Computed values

MgPb3 [P-6m2, hexagonal]; GGA-PBEsol; density of states within about 0.2 eV of the Fermi energy 0.491 states/eV per atom; Fermi-surface average of vF 10.70 10⁵ m/s
NbPt2Si3 [Pmc21], neutral Si vacancy (next to 1 Nb, 5 Pt and 2 Si), 24-atom cell; GGA-PBEsol; density of states within about 0.4 eV of the Fermi energy 0.450 states/eV per atom
YAl3P2N2 [Cm, monoclinic]; GGA-PBEsol; CBM effective mass 0.37 m₀
W3MoSe4Te4 [Pm], neutral Mo-on-W antisite (next to 2 Se, 4 Te and 2 W), 24-atom cell; r2SCAN+rVV10; average outward displacement of the defect's nearest neighbors 0.001 angstrom; maximum host-atom displacement 0.017 angstrom
(11-20)-oriented ordered Cd0.25Zn0.75O surface [P3m1, trigonal], 6.6 Å thick film; LDA; EA 5.2 eV
NbAs [I4_1md, tetragonal]; PET-MAD-S 1.6 (machine-learned potential); volume 18 Å³/atom; vs measured: volume = 17.39 Å³/atom (diffraction)
Ge4H, sheet, F substitution at the outermost H sites; GGA-PBEsol; ionization potential 6.8 eV
alpha-cristobalite GeO2 [P41212]; GGA-PBEsol; volume 15 Å³/atom; vs measured: GeO2 (P42/mnm): volume = 9.23 Å³/atom (diffraction)
Mg5CdPb6O12 [I4mm, tetragonal]; rVV10; directional harmonic mean hole mass ⟨1/mh*⟩⁻¹ 1.232 m₀
(0 1 0)-oriented In2Ga3As4Sb surface [Cm, monoclinic], 6.3 Å thick film; GGA-PBEsol; specific surface energy 0.6 J/m²
CaF2-type CoSi2, platinum atom occupying a cobalt lattice site (PtCo), 1 of 8 replaced; r²SCAN; substitution energy -0.2 eV
full-Heusler Co2CrSi; r²SCAN; magnetic moment 1.0 μB/atom
Ag4CaCdN2I2 [I4/mmm, tetragonal]; GGA-PBE (remark: doubtful: the cell and its end members may not have kept one structure); mixing energy relative to Ag2CaNI and Ag2CdNI in the P4/mmm structure -21.52 meV per atom
Co2NiAl [I4/mmm, tetragonal]; GGA-PBE; volume 11 Å³/atom
(1 0 0)-oriented GaAlS3 surface [C2/m, monoclinic], 22.7 Å thick film; GGA-PBE; ionization potential 6.0 eV
(1 0 0)-oriented InGa2Al3Sb6 surface [C2, monoclinic], 13.3 Å thick film; LDA (remark: doubtful: it includes the strain energy of another functional's geometry); specific surface energy 0.7 J/m²